CdZnTe2 (Cm); r2SCAN; atomic volume: 31.8 Å³ per atom
cobaltic fluoride (R3̄c, rhombohedral); PBE (remark: doubtful); atomic volume: 11.9 Å³ per atom; vs experiment: volume = 12.09 Å³/atom (diffraction)
AuBSi (P6₃/mmc, hexagonal); PBEsol; atomic volume: 13.7 Å³ per atom
cesium titanium(IV) chloride (Fm3̄m, cubic); PET-OMat-S (machine-learned potential); atomic volume: 32.9 Å³ per atom; vs experiment: volume = 29.64 Å³/atom (diffraction)
ordered Zr₀.₅Ti₀.₅Si (Pmn2₁, orthorhombic), under 5 GPa pressure; PET-OMat-S (machine-learned potential); atomic volume: 15.8 Å³ per atom
RuNiSi2 (P4/mmm); SevenNet-l3i5 (machine-learned potential); atomic volume: 12.1 Å³ per atom
Au₇Rb₄Sn₂ (R3̄m, rhombohedral), +1.5% (112̄0) biaxial strain; PBE; atomic volume: 32.2 Å³ per atom; vs experiment: unstrained Au7Rb4Sn2 (R-3m): volume = 29.88 Å³/atom (diffraction)
PtRu₅ (Pmmn, orthorhombic), +1.5% (001) biaxial strain; PBEsol; atomic volume: 13.9 Å³ per atom
NbO₈Ti₃ (C2/m, monoclinic), +1.2% (001) biaxial strain; GFN1-xTB (tight binding); atomic volume: 9.5 Å³ per atom
ordered Mg₀.₅Zn₀.₅SnO₃ (R3, rhombohedral); PBEsol; atomic volume: 11.4 Å³ per atom
ordered CsGeCl₁.₅Br₁.₅ (P4̄m2, tetragonal); PBE; atomic volume: 33.0 Å³ per atom
ordered Sc₀.₅Al₀.₅N (P3m1, trigonal); PBEsol; atomic volume: 12.3 Å³ per atom
ordered W₀.₇₅Mo₀.₂₅S₀.₅Se₁.₅ (P3m1, trigonal), under uniaxial strain of -2% in the [11̄00] direction; PBE+D3(BJ); atomic volume: 18.9 Å³ per atom
Mn2ZnAl (P4/mmm), -0.8% uniaxial strain along [001]; PBEsol; atomic volume: 12.7 Å³ per atom
CGSe (Pmn2₁, orthorhombic), -1% (100) biaxial strain; LDA; atomic volume: 20.9 Å³ per atom; vs experiment: unstrained CuGaSe2 (I-42d): volume = 21.76 Å³/atom (293 K, diffraction)
CaHfAg2Sn4 (P4/mmm), -1.5% uniaxial strain along [110]; PET-OMat-S (machine-learned potential); atomic volume: 23.0 Å³ per atom
AgGa₆Ir (P6̄m2, hexagonal), under 4 GPa pressure; PBEsol; atomic volume: 16.5 Å³ per atom
cobalt monoaluminide (R3̄m, rhombohedral), ferromagnetic (112̄0) sheets with alternating magnetization; PBEsol; atomic volume: 11.8 Å³ per atom
Hg2Re2O7 (Fd-3m); PBEsol; atomic volume: 12.7 Å³ per atom
ZnSiO3 (Pnma); PBEsol; atomic volume: 8.3 Å³ per atom; vs experiment: ZnSiO3 (C2/c): volume = 11.05 Å³/atom (diffraction)
AsINb (P3m1, trigonal); PBE+D3(BJ); atomic volume: 22.9 Å³ per atom
Ta2MoOs (Fm-3m); PET-OMat-S (machine-learned potential); atomic volume: 16.4 Å³ per atom
CNZr₂ (Pm, monoclinic); PET-MAD-S 1.6 (machine-learned potential); atomic volume: 12.5 Å³ per atom
B₂Ir₃Mn₂Pt₃ (P4mm, tetragonal); r2SCAN; atomic volume: 14.0 Å³ per atom
Cu2ZnSnS4 (I-42m), +1% uniaxial strain along [001]; MACE-MPA-0 (machine-learned potential); atomic volume: 20.5 Å³ per atom; vs experiment: unstrained Cu2ZnSnS4 (I-4): volume = 20.02 Å³/atom (293 K, diffraction)
SnSiGe2 (R3m), -1% biaxial strain in the (10-10) plane; PBEsol; atomic volume: 24.4 Å³ per atom
Ba₂O₉Pb₃Sr (Pm, monoclinic); MACE-MPA-0 (machine-learned potential); atomic volume: 16.3 Å³ per atom
Ge₃Si₇Sn₄ (R3m, rhombohedral); MACE-MPA-0 (machine-learned potential); atomic volume: 24.9 Å³ per atom
trizinc diphosphide (Ia3̄, cubic); r2SCAN; atomic volume: 18.2 Å³ per atom; vs experiment: Zn3P2 (P42/nmc): volume = 18.59 Å³/atom (diffraction)
simple cubic elemental bismuth (Pm3̄m, cubic); r²SCAN+rVV10; atomic volume: 33.8 Å³ per atom; vs experiment: Bi (R-3m): volume = 35.38 Å³/atom (diffraction)
rock-salt stannous selenide, under uniaxial strain of -0.75% in the [001] direction; LDA; atomic volume: 26.1 Å³ per atom; vs experiment: unstrained SnSe (Fm-3m): volume = 27.27 Å³/atom (diffraction)
B₆La₃Mn₈ (Fmmm, orthorhombic); PBE; atomic volume: 12.9 Å³ per atom